First-principles data

Fe₂S₃ (P2₁/m) was studied in PET-OMat-S (machine-learned potential), where its average volume per atom equals 14 Å3/atom.
WCuNi₆ (P4/mmm) was studied in LDA (VWN), where its density of electronic states g(E) within roughly 0.2 eV on either side of the Fermi level equals 0.748 states/eV per atom.
In2Bi (Fm-3m) was studied in vdW-DF-cx (remark: doubtful: differences from other cells or methods may come from unequal k-meshes, smearings or other settings; without LO-TO splitting), where its top zone-centre optical mode equals 89 cm-1.
MgTaCo₄Ga₂ (P4/mmm) (uniaxial strain ε = +0.75% along [110]) was studied in OFR2, where its total magnetic moment per atom equals 0.2 μB per atom.
Within r2SCAN, NaCu₃Te₂ (R3̄m) (remark: doubtful: this method may have relaxed the cell to another structure than the given one) is found to have a calculated smallest direct gap of 0.632 eV.
MgLiCuGeSTe₃ (P1) was studied in rSCAN, where its direction-averaged hole mass m_h (harmonic mean) equals 0.466 m0.
Within PET-OMat-S (machine-learned potential), RhCo3Ag2 (Amm2) is found to have a lowest optical phonon frequency at Γ (imaginary shown as negative) of 96.63 cm-1.
MgIn2Se4 (I-4) was studied in HSE06+D3, where its calculated smallest direct gap equals 2.359 eV and its ΔE relative to R3̄m equals -1.62 meV per atom.
Within SCAN, HfZrPt2Pd4 (P4/mmm) (+1.6% biaxial strain in the (110) plane) (remark: doubtful: the average over energy may be far from the value at the Fermi level itself, and can even change the other way) is found to have a density of electronic states g(E) within roughly 0.2 eV on either side of the Fermi level of 0.208 states/eV per atom.
Within HLE16, Ca3V2O8 (C2/m) (-2.25% uniaxial strain along [010], other dimensions held) is found to have a calculated VBM–CBM gap of 3.3 eV. Measurements on unstrained Ca3V2O8 (R3c) find an optical gap of 3.55 eV (powder, UV-vis diffuse reflectance onset).
ordered GaSe₀.₇₅S₀.₂₅ (Cm) (shear strain of +1.5% between the [010] and [100] directions) was studied in PBEsol+D3(BJ), where its direction-averaged hole mass m_h (harmonic mean) equals 0.292 m0.
Within r2SCAN, Pb₂FeAsO₆ (Fm3̄m) (remark: not the ground state) is found to have a calculated VBM–CBM gap of 0.9 eV.
Within BEEF-vdW, FePd₂PtNi₄ (Pmmm) is found to have a density of electronic states g(E) within roughly 0.4 eV on either side of the Fermi level of 1.180 states/eV per atom, a spin polarization P close to the Fermi level of -50.46 % and a largest on-site spin moment of 3.013 μB.
Ta₅Mn₄Ni (P4/mmm) ((001) biaxial strain, ε = +3%) was studied in PBEsol+DMFT, where its maximum dynamically screened moment of a d shell in the paramagnetic state equals 0.198 μB, its largest instantaneous d-electron local moment equals 1.784 μB and its quasiparticle mass enhancement factor m*/m_b equals 1.248.
Within PBEsol, Fe₂IrCo₂NiGa₂ (P4̄m2) is found to have a density of electronic states g(E) within roughly 0.2 eV on either side of the Fermi level of 0.573 states/eV per atom, a spin polarization P close to the Fermi level of -41.34 %, a VRH shear modulus G of 77.91 GPa, a Young's modulus E in the Hill approximation of 208.5 GPa, an elastic tensor component C11 of 307.3 GPa and an elastic tensor component C12 of 125.8 GPa.
Within BEEF-vdW, Ba3HfZr2As6 (C2/m) is found to have a ΔH_f of -1.1 eV per atom.
Within PBEsol, NiTeO (P4/nmm) is found to have an a-axis length of 3.743 Å, a ρ of 6.408 g/cm³ and a mean nearest-neighbour distance of 2.123 Å.
CaCdZnSi2 (I-4m2) was studied in HSE06, where its density of electronic states g(E) within roughly 0.2 eV on either side of the Fermi level equals 0.158 states/eV per atom.
Within N12, V₂O₃ (C2/m) is found to have a calculated VBM–CBM gap of 0.0 eV. When V2O3 (monoclinic, antiferromagnetic insulator, C2/c) is measured, the band gap is 0.75 eV (single crystal, optical conductivity).
Within r2SCAN, MnCu₅ (Cmmm) is found to have an average volume per atom of 12 Å3/atom.
C₆H₁₈Cl₄P₂Si (P2₁/c) (under an applied pressure of 0.5 GPa) was studied in RS-DDH, where its calculated smallest direct gap equals 7.127 eV.
SrLaCu₂Al₁₂ (I4/mmm) (cell parameters taken from SrLaCu₂Ga₁₂) was studied in PBEsol, where its density of electronic states g(E) within roughly 0.4 eV on either side of the Fermi level equals 0.266 states/eV per atom.
TaNb₂Si₆ (I2₁2₁2₁) (I212121 ordered phase, 67% dissimilar pairs) was studied in r²SCAN+rVV10, where its ΔH_f equals -0.5 eV per atom.
Within PBEsol, PtPd₂Tl (P4/mmm) (remark: without LO-TO splitting) is found to have a top zone-centre optical mode of 184 cm-1.
Ta₂W₃Ti₂ (R3̄m) was studied in SCAN, where its calculated VBM–CBM gap equals 0.0 eV.
MnCo₂Ga₃ (P4/mmm) was studied in PBEsol, where its lowest optical phonon frequency at Γ (imaginary shown as negative) equals 116.3 cm-1.
Within vdW-DF3-opt2, Cu₃AsTe₄ (Pmn2₁) (remark: doubtful: it includes the strain energy of another functional's geometry) is found to have a ΔH_f of 0.0 eV per atom.
MoRu3 (Pmm2) (-1% uniaxial strain along [010]) was studied in LDA, where its calculated VBM–CBM gap equals 0.0 eV.
CsMg₄Bi₃ (P4/mmm) was studied in LDA, where its electron band mass equals 0.06 m0.
Within PBEsol, CoNi3 (I4/mmm) is found to have a density of electronic states g(E) within roughly 0.2 eV on either side of the Fermi level of 1.353 states/eV per atom, a spin polarization P close to the Fermi level of -76.96 % and a largest on-site spin moment of 1.690 μB. Experiment gives CoNi3 (alloy, Fm-3m) an ordered moment of 1.9 μB (for Co, neutron diffuse scattering).
MgCd₂Sn₂Te₅ (R3̄m) was studied in LDA (remark: doubtful: it includes the strain energy of another functional's geometry), where its ΔH_f equals -0.4 eV per atom.
Within SCAN0, La₃AsS₃ (P2₁/m) (uniaxial strain ε = +0.8% along [001]) is found to have a calculated smallest direct gap of 1.723 eV.